Calculated properties

MoCu8 (space group #139)
functional: DFT (r2SCAN)
average volume per atom: 12.1 Å³ per atom

LaMnGe (space group #59), parallel spin configuration
functional: AM05
density of states within about 0.4 eV of the Fermi energy: 0.960 states/eV per atom
degree of spin polarisation around E_F: -41.66 %
maximum spin magnetic moment on a single atom: 1.965 Bohr magnetons
observed: LaMnGe (P4/nmm): ordered moment = 2.41 μB (for Mn, 280 K, neutron powder diffraction)

Ne (space group Fm-3m), at 4.5 GPa
functional: DFT-LDA
theoretical lowest direct bandgap: 12.17 eV
observed: Ne (fcc, Fm-3m) at ambient pressure: band gap = 21.7 eV

YCo2Mg3 (space group P6/mmm)
functional: DFT (PBEsol)
density of states within about 0.2 eV of the Fermi energy: 0.975 states/eV per atom
degree of spin polarisation around E_F: -50.91 %
modulus of rigidity (Hill average): 36.24 GPa
isotropic Young's modulus in the Voigt–Reuss–Hill (VRH) scheme: 93.06 GPa
c11: 109.0 GPa
c12: 53.74 GPa

U3ReO12 (space group #229)
functional: hybrid DFT (HSE06)
remark: doubtful
density of states within about 0.4 eV of the Fermi energy: 0.209 states/eV per atom
degree of spin polarisation around E_F: 86.92 %

TiNiGe (space group P-6m2), on the lattice of TiIrGe
functional: OFR2
density of states within about 0.2 eV of the Fermi energy: 0.671 states/eV per atom
average Fermi velocity: 2.590 10⁵ m/s

La3Se4 (space group #166)
functional: hybrid DFT (HSE06)
remark: doubtful: it includes the strain energy of another functional's geometry
ΔH_f: -2.13 eV/atom
observed: La3Se4 (I-43d): formation enthalpy = -1340 kJ/mol (298 K)

Ta4FeP (space group #124), +1.2% (001) biaxial strain
functional: vdW-DF-cx
density of states within about 0.4 eV of the Fermi energy: 0.853 states/eV per atom